Calculated properties

Sb8Te7S5, sheet by PBE0@PBE => calculated energy gap 1.9 eV
(110) zinc blende aluminum arsenide surface (F-43m), slab thickness = 8.1 Å by HSE06 => calculated energy gap 1.9 eV [lab value: bulk AlAs (zinc blende, F-43m): band gap 2.1 eV (photoresponse of surface barrier contact)]
Mg2CaSb2, (0001)-oriented slab, approx. thickness 8 Å, Cd instead of the outermost Mg by PBEsol => calculated energy gap 0.6 eV
ZrHfSiGeO8 (I-4) by HSE06@PBE => calculated energy gap 6.1 eV
1T-HfSe2 (P-3m1), sheet, 2 layers by rVV10 => calculated energy gap 0.4 eV [lab value: HfSe2 (P-3m1): band gap 1.13 eV (n-type)]
(0001) TiGe surface (P63/mmc), slab thickness = 15.2 Å by PBEsol => calculated energy gap 0.0 eV
BiSbS2I2 (Pmc21) by GLLB-SC => calculated energy gap 2.7 eV
In3Se2S (Cm) by rev-vdW-DF2 => calculated energy gap 0.3 eV
Sn2Ge2Se3Te (Pm) by GW (G0W0@PBE) => calculated energy gap 0.8 eV
germanium monotelluride, (11-20)-oriented slab, ca. 13 Å thick by PBE0@PBE => calculated energy gap 1.6 eV
Sn2ZrHfSe8, isolated sheet by PW91 => calculated energy gap 0.0 eV
iron monoaluminide, (110)-oriented slab, approx. thickness 8 Å, Sn instead of the outermost Al by LDA => calculated energy gap 0.0 eV
ordered InP0.5As0.5 (Cm) by SCAN => calculated energy gap 0.3 eV
(11-20) In2CaP2 surface (P63/mmc), slab thickness = 4.0 Å by r2SCAN+D4 => calculated energy gap 0.8 eV
hafnium ditelluride (P-3m1), isolated sheet, N = 3 layers by LDA => calculated energy gap 0.0 eV
CSi3 (R3m) by MS2 => calculated energy gap 0.0 eV
(001) TiHf2CN2 surface (I4/mmm), slab thickness = 20.6 Å by r2SCAN+SOC => calculated energy gap 0.0 eV
Ti4VCN4 (Immm), (001) surface, 22.3 Å film by PBE => calculated energy gap 0.0 eV
Cd2SSe (P4/nmm) by LDA => calculated energy gap 0.0 eV
2H-SiC (P63mc), (10-10) surface, 5.4 Å film, hydrogen-capped by HSE06@PBE => calculated energy gap 4.5 eV [lab value: bulk SiC (2H, P63mc): band gap 3.2 eV]
Zn4Be2TeS2Se3 (Cm) by PBE+D3 => calculated energy gap 1.5 eV
(100) trirutile zinc antimonate surface, slab thickness = 4.7 Å by PBEsol => calculated energy gap 1.7 eV [lab value: ZnSb2O6 (P42/mnm): optical gap 3.38 eV (the weak onset of a forbidden direct transition, at an unstated temperature, from a Tauc plot, on a single crystal)]
ordered Sn0.5Si2.5C (Cm) by r2SCAN+rVV10 => calculated energy gap 0.0 eV
(010) MoSi2C3 surface (Imm2), slab thickness = 9.6 Å by r2SCAN => calculated energy gap 0.0 eV